Computed values

BiAlPAs (space group Cc); r2SCAN; bulk modulus: 51 GPa
MgCu2In (space group P4/mmm); PET-OMat-S (machine-learned potential); bulk modulus: 77 GPa
Zr2IrNi3 (space group R-3m); SevenNet-0 (machine-learned potential); bulk modulus: 182 GPa
Ga5N2P3 (space group Imm2); PBEsol; bulk modulus: 106 GPa
Hf3ZrN (space group Pm-3m); PBEsol; bulk modulus: 156 GPa
NaBO2 (space group Cc); MACE-MPA-0 (machine-learned potential); bulk modulus: 44 GPa
Nb3VC2Si2 (space group Pm); PBEsol; bulk modulus: 196 GPa
MgTiCuIn (space group P4mm); PBEsol; bulk modulus: 82 GPa
Pb3MoO6 (space group R-3); PET-OMat-S (machine-learned potential); bulk modulus: 78 GPa
InCuSb2 (space group Cmmm); PBEsol; bulk modulus: 54 GPa
Y3Ag2Ga (space group P4/mmm); PBEsol; bulk modulus: 74 GPa
TiTaC (space group P2_1/m); SevenNet-0 (machine-learned potential) (remark: doubtful: the cell is unstable against strain in DFT); bulk modulus: 184 GPa
InGa3Al3P7 (space group R3m); PBEsol; bulk modulus: 82 GPa
MgTi4AlC2 (space group P-6m2); MACE-MPA-0 (machine-learned potential); bulk modulus: 123 GPa
BaVSbO6 (space group P312); PBEsol; bulk modulus: 94 GPa
PtAuNi2Si2 (space group P3m1); PBEsol; bulk modulus: 165 GPa
HfIrPdIn (space group F-43m); PET-OMAD-S (machine-learned potential); bulk modulus: 178 GPa
NiAl (space group Pmmn); PET-OMAD-S (machine-learned potential); bulk modulus: 144 GPa [experiment: NiAl (Pm-3m): bulk modulus 158 GPa]
TaCu2Al3 (space group P4/mmm); PET-OMat-S (machine-learned potential); bulk modulus: 131 GPa
CuHfP2 (space group P4/nmm); MACE-MPA-0 (machine-learned potential); bulk modulus: 124 GPa
La6Sn2ON (space group Fm-3m); HSE06; bulk modulus: 75 GPa
YGa2AlAs4 (space group I-42m); PET-OMAD-S (machine-learned potential); bulk modulus: 60 GPa
AgGaP2Se2S4 (space group P1); PET-OMat-S+D3(BJ) (machine-learned potential); bulk modulus: 29 GPa
ordered FeRh3Al0.5Ga1.5 (space group I4mm); PBEsol; bulk modulus: 218 GPa